SnMgYb [P31m] / r²SCAN / lattice constant a 7.571 Å / lattice constant c 4.677 Å
La2AuZn4Al3 [P-4m2], Sn substituting for Al (5-fold site), 1 in 12 / r²SCAN / lattice constant a 4.358 Å / lattice constant c 10.67 Å / mean distance from the doped site to its 5 nearest neighbours 2.697 Å / change in volume per atom 0.978 %
Ni2PrGe2 [I4/mmm] / GGA-PBEsol / lattice constant a 4.098 Å / lattice constant c 9.620 Å; vs experiment: a = 4.136, c = 9.844 Å (CeAl2Ga2 type)
YCo9Si2 [I41/amd], Zn substituting for Si, 1 in 4 / r²SCAN / lattice constant a 9.649 Å / lattice constant c 6.325 Å / mean distance from the doped site to its 10 nearest neighbours 2.462 Å / change in volume per atom 0.477 %
ZnCdSSe [Pm], Bi substituting for S (site 1 of 4), x_Bi = 25% / r²SCAN / lattice constant a 7.262 Å / lattice constant b 3.973 Å / lattice constant c 13.94 Å / mean distance from the doped site to its 4 nearest neighbours 2.786 Å / change in volume per atom 4.837 %
La2Au4CuGa3 [P-4m2], Pd substituting for Au (site 3 of 3), 12.5% Pd / r²SCAN / lattice constant a 4.475 Å / lattice constant c 10.21 Å / mean distance from the doped site to its 5 nearest neighbours 2.500 Å / change in volume per atom -0.591 %
NbFeIrAl [F-43m] / r²SCAN / lattice constant a 6.108 Å / density 10.72 g/cm³ / mean distance to the nearest neighbour 2.645 Å / shortest distance between two atoms 2.645 Å
reidite (ZrSiO4), C substituting for Si, 1/4 substitution / HSE / lattice constant a 4.660 Å / lattice constant c 10.48 Å / mean distance from the doped site to its 4 nearest neighbours 1.424 Å / change in volume per atom -3.076 %
Pt6AgSn [P4/mmm] / r²SCAN / lattice constant a 4.010 Å / lattice constant c 7.939 Å
YbAg2Si2 [I4/mmm] / r²SCAN (remark: doubtful) / lattice constant a 4.172 Å / lattice constant c 10.64 Å
InTi2 [I4/mmm], Ag substituting for In, 1/9 substitution / r²SCAN / lattice constant a 3.279 Å / lattice constant c 10.20 Å / mean distance from the doped site to its 14 nearest neighbours 3.060 Å / change in volume per atom -0.502 %
InPS2Se2 [P1] / r²SCAN / lattice constant a 5.818 Å / lattice constant b 5.999 Å / lattice constant c 6.233 Å
InBi [P4/nmm], P substituting for Bi, 6.25% P / GGA-PBEsol / lattice constant a 4.866 Å / lattice constant c 4.880 Å / mean distance from the doped site to its 4 nearest neighbours 2.729 Å / change in volume per atom -1.045 %
MnCaOS [Cmc21] / HSE (remark: not the ground state) / lattice constant a 3.784 Å / lattice constant b 13.58 Å / lattice constant c 5.792 Å
OsAcRb2O6 [Fm-3m] / r²SCAN / lattice constant a 8.708 Å
InBi3Se6 [Cmc21] / HSE / lattice constant a 11.67 Å / lattice constant b 14.51 Å / lattice constant c 6.932 Å / density 6.878 g/cm³ / mean distance to the nearest neighbour 2.710 Å / shortest distance between two atoms 2.553 Å
CuNi3CaB [P6/mmm], Cd substituting for Cu, 1/6 substitution / r²SCAN / lattice constant a 5.087 Å / lattice constant c 6.820 Å / mean distance from the doped site to its 6 nearest neighbours 2.581 Å / change in volume per atom 2.052 %
YPo [Fm-3m] / r²SCAN / lattice constant a 6.337 Å / density 7.776 g/cm³ / mean distance to the nearest neighbour 3.168 Å / mean distance from Y to its 6 nearest neighbours 3.168 Å; vs experiment: a = 6.251 Å (diffraction)
cubic In2Ge2O7 / HSE / lattice constant a 9.724 Å / density 7.034 g/cm³ / mean distance to the nearest neighbour 1.942 Å / mean distance from In to its 2 nearest neighbours 2.105 Å
W7Ti [P-4m2], Nb substituting for Ti, 1/4 substitution / r²SCAN / lattice constant a 5.069 Å / lattice constant c 5.033 Å / mean distance from the doped site to its 14 nearest neighbours 2.949 Å / change in volume per atom 0.399 %
Nb5Se4 [I4/m] / r²SCAN / lattice constant a 9.940 Å / lattice constant c 3.454 Å; vs experiment: a = 9.871, c = 3.453 Å (Ti5Te4 type)
Al3Au2PtZr2Hf [Amm2], Ni substituting for Au, 1/8 substitution / r²SCAN / lattice constant a 4.087 Å / lattice constant b 11.64 Å / lattice constant c 6.774 Å / mean distance from the doped site to its 9 nearest neighbours 2.697 Å / change in volume per atom -1.159 %
CuFrO [Cmcm] / r²SCAN / lattice constant a 6.179 Å / lattice constant b 10.54 Å / lattice constant c 4.997 Å
GaCr6Ge [Pm-3], Zn substituting for Ga, 1/4 substitution / r²SCAN / lattice constant a 4.547 Å / mean distance from the doped site to its 12 nearest neighbours 2.536 Å / change in volume per atom -0.151 %